Simulation summary

We ran r2SCAN+U on monoclinic Ba2LaWO6 [#14] and found that its elastic constant (C44) is 35.3 GPa, its elastic constant (C55) is 39.7 GPa, its elastic constant (C66) is 61.7 GPa, its elastic constant (C15) is -9.9 GPa, its elastic constant (C25) is 3.5 GPa and its elastic constant (C35) is 3.6 GPa.
When orthorhombic PdCu6Ge2 [#71] is calculated with r2SCAN, the states at the Fermi level per eV per atom of its element (Pd 4d) is 0.21, the states at the Fermi level per eV per atom of its element (Cu 3d) is 0.088, the states at the Fermi level per eV per atom of its element (Ge 4s) is 0.059 and the states at the Fermi level per eV per atom of its element (Ge 4p) is 0.37.
When triclinic C14H18N2OS [#2] is calculated with r2SCAN+rVV10 shifted to the HSE06 gap, the onset of direct absorption at 1 per μm is 4.34 eV, the computed onset above band gap is 0.10 eV, the onset of direct absorption at 10 per μm is 4.36 eV, the direct absorption at 589 nm is 0.00 per μm and the efficiency of an ideal solar cell 0.5 μm thick by direct absorption is 0.0 %.
We ran r2SCAN shifted to the HSE06 gap on trigonal RbKTcF6 [#163] and found that its refractive index at 589 nm (across c) is 1.50 and its refractive index at 589 nm (along c) is 1.49.
When orthorhombic HgSO4 [#31] is calculated with HSE06, the computed least direct gap is 3.71 eV, the computed band gap with spin-orbit coupling is 3.13 eV and the computed least direct gap with spin-orbit coupling is 3.69 eV. Experiment gives HgSO4 (Pmn21) a band gap of 4.13 eV (298 K, UV-Vis-NIR transmittance).
We ran r2SCAN+rVV10 on monoclinic Y4GePTe2 [#10] and found that its colour CIELAB (L*) is 64, its colour CIELAB (a*) is 3, its colour CIELAB (b*) is 1 and its colour CIELAB (C*) is 3.
When Ca2LaTaO6 [R-3] is calculated with r2SCAN+SOC, the valence spin splitting is 0.00 meV, the valence spin splitting coefficient α is 0.00 eV Å, the conduction spin splitting is 0.00 meV and the conduction spin splitting coefficient α is 0.00 eV Å.
When CsTlAg2Br6 [R3] is calculated with r2SCAN+rVV10, the electron mass (in the ab plane) is 0.37 m_e and the electron mass (along c) is 0.96 m_e.